Calculated properties

Task: estimate the optB88-vdW result for tetragonal scandium indium nitride ScInN₂ in P4/mmm (under uniaxial strain of +1.5% in the [001] direction) (remark: doubtful: the gap is so narrow that the bands may be inverted).
Answer: hole effective mass (harmonic mean over directions) 0.531 m_0

Q: What does PBE give for monoclinic Zn₄SSe₂Te in Pm?
A: The formation energy is -0.63 eV per atom.

Q: What does PBE give for trigonal Fe-Co-Ni compound FeCoNi₂ in P3̄m1?
A: The formation energy is 0.01 eV per atom.

Task: estimate the PBE result for Na3CuBr4 in P-43m.
Answer: lattice parameter a 6.378 Å, calculated density 2.893 g/cm^3 and average nearest-neighbor distance ⟨d_NN⟩ 2.638 Å

Task: estimate the WC result for monoclinic lead ruthenium oxide PbRu₃O₈ in C2/m (under uniaxial strain of -2% in the [001] direction).
Answer: computed energy band gap 0.00 eV

Q: What does r2SCAN+rVV10 give for Ga4AlN5 in R3m?
A: The computed energy band gap is 2.25 eV.
When Al0.2Ga0.8N (alloy, P63mc) is measured, the band gap is 3.81 eV (film, photoluminescence peak).

Task: estimate the PBE+D3(BJ) result for α-magnesium.
Answer: lowest zone-center optical phonon frequency (negative if imaginary) 137.3 1/cm

Task: estimate the PBE result for tetragonal SnSi₃Ge₄ in P4̄m2 (under uniaxial strain of -0.8% in the [001] direction).
Answer: strain energy 0.426 meV/atom and axial stress under uniaxial loading (tensile positive) -0.714 GPa